α-Bi2O3 (P21/c), at 5 GPa
functional: PBEsol
static dielectric constant ε$_0$: 32.5
measured: Bi2O3 (P21/c) at ambient pressure: static permittivity = 18.2 (298 K, at 2 MHz)

CoLuH$_6$ (R$\bar{3}$m)
functional: SevenNet-l3i5 (machine-learned potential)
frequency of the lowest Γ-point optical mode (negative values denote imaginary frequencies): 114.8 1/cm

TaAu (Cmme)
functional: PBEsol
frequency of the lowest Γ-point optical mode (negative values denote imaginary frequencies): 46.26 1/cm
electron-phonon interaction constant lambda: 0.563
average distance an electron travels between collisions at 300 K: 6.747 nm

Nb$_3$AsN (Pm$\bar{3}$m)
functional: PBEsol
Drude ħω_p (rms average over x, y and z): 4.545 eV
directionally averaged resistivity–mean free path product: 15.20 10⁻¹⁶ Ω m²
Poisson's ratio from the Hill-averaged bulk and shear moduli: 0.329
longitudinal wave speed c$_L$ in a polycrystal: 6.352 km/s
transverse sound velocity v$_t$ of the polycrystalline aggregate: 3.204 km/s
θ$_D$^el: 437.3 K

sodalite-type C4A3
functional: TM
atomic volume: 14.9 Å³/atom
measured: volume = 15.12 Å³/atom (diffraction)

Al$_3$In$_2$As$_2$Sb$_3$ (R3m), biaxially strained by -3% in the (0001) plane
functional: r²SCAN+D4
calculated E$_g$ (direct): 0.701 eV

LiBeAs (P4/nmm), -3% biaxial strain in the (100) plane
functional: PBEsol
atomic volume: 13.4 Å³/atom
measured: unstrained LiBeAs (P4/nmm): volume = 14.57 Å³/atom (diffraction)

PtCuBa$_2$Ge$_6$ (Amm2)
functional: r²SCAN
remark: without LO-TO splitting
highest-frequency Γ mode without LO–TO splitting: 215 1/cm

AgLiHgSiSe4 (I-4)
functional: PBEsol
remark: without LO-TO splitting
highest-frequency Γ mode without LO–TO splitting: 416 1/cm

Ge$_2$SSe$_3$ (Cm)
functional: PBEsol+D3(BJ)
hole effective mass m$_h$* harmonically averaged over directions: 0.442 m₀

ZnRh2NiC (P4/mmm)
functional: MS1
calculated band gap E$_g$: 0.00 eV

Zn$_3$Ni$_2$Sr (P6/mmm)
functional: LDA
electronic DOS in a window of about ±0.2 eV centered on the Fermi energy: 0.529 states/eV per atom